Computed values

r²SCAN gives MoMn3B4 (Pmm2, No. 25) a ΔHf of -0.5 eV/atom.
r2SCAN+rVV10 gives ordered CsI0.75Cl0.25 (P4/mmm, No. 123) a ρ of 4.53 g/cm³, a formation energy ΔEcp relative to the most competing phases of 17 meV per atom and a crystal binding energy relative to isolated atoms of 3.02 eV/atom.
HSE06+D3 gives SrBrCl (P3m1, No. 156) a calculated energy band gap of 5.9 eV.
r2SCANh gives perovskite CsCaH3 (Pm-3m) a ΔHf of -0.5 eV/atom.
constrained RPA (on PBEsol's bands without spin) gives K3CrF6 (Fm-3m, No. 225) a partially screened Coulomb interaction U of the frontier d bands (cRPA) of 6.9 eV, a JH (cRPA, frontier d bands) of 0.52 eV, a cRPA U/W ratio of the frontier d bands of 53.44 and an ion-to-ion electron-transfer cost over the orbitals' spread due to hopping of 63.15.
r2SCAN+rVV10 gives bismuth oxide (P213, No. 198) a bulk modulus B0 of 43 GPa. Experimentally, Bi2O3 (alpha, monoclinic, P21/c) has a bulk modulus of 85.4 GPa (powder, 300 K, high-pressure synchrotron XRD).
r²SCAN gives BaSnWO6 (P6322, No. 182) a ρ of 6.28 g/cm³, a formation energy ΔEcp relative to the most competing phases of 109 meV per atom and a crystal binding energy relative to isolated atoms of 5.80 eV/atom.
GGA-PBE gives EuBi2O4I (P4/mmm) a calculated direct gap Eg^dir of 0.15 eV.
r2SCAN+rVV10 predicts that Hg2P2Se5S (Cc, No. 9) has a magnetic moment per atom of 0.0 Bohr magnetons per atom.
r2SCAN+rVV10 predicts that KEu2InSe4 (Cmmm, No. 65) has a volume per atom of 28 A^3/atom.
r²SCAN gives LaPd2Ga3 (P6/mmm) a calculated energy band gap of 0.0 eV.
r²SCAN gives Li2YbSn (Fm-3m, No. 225) a bulk modulus B0 of 39 GPa.
HSE predicts that sodium tellurite (Cmc21, No. 36) has a calculated energy band gap of 4.5 eV.
r²SCAN predicts that LaMnAl3 (I-4m2, No. 119) has a ρ of 4.33 g/cm³, a crystal binding energy relative to isolated atoms of 3.98 eV/atom and a total density of states (TDOS) at EF of 0.439 per eV per atom.
r²SCAN predicts that Cu2TiBr6 (P-3, No. 147) has a ρ of 4.44 g/cm³ and a crystal binding energy relative to isolated atoms of 3.16 eV/atom.
r²SCAN gives cesium tetraiodocadmate (I-42m, No. 121) a magnetic moment per atom of 0.0 Bohr magnetons per atom.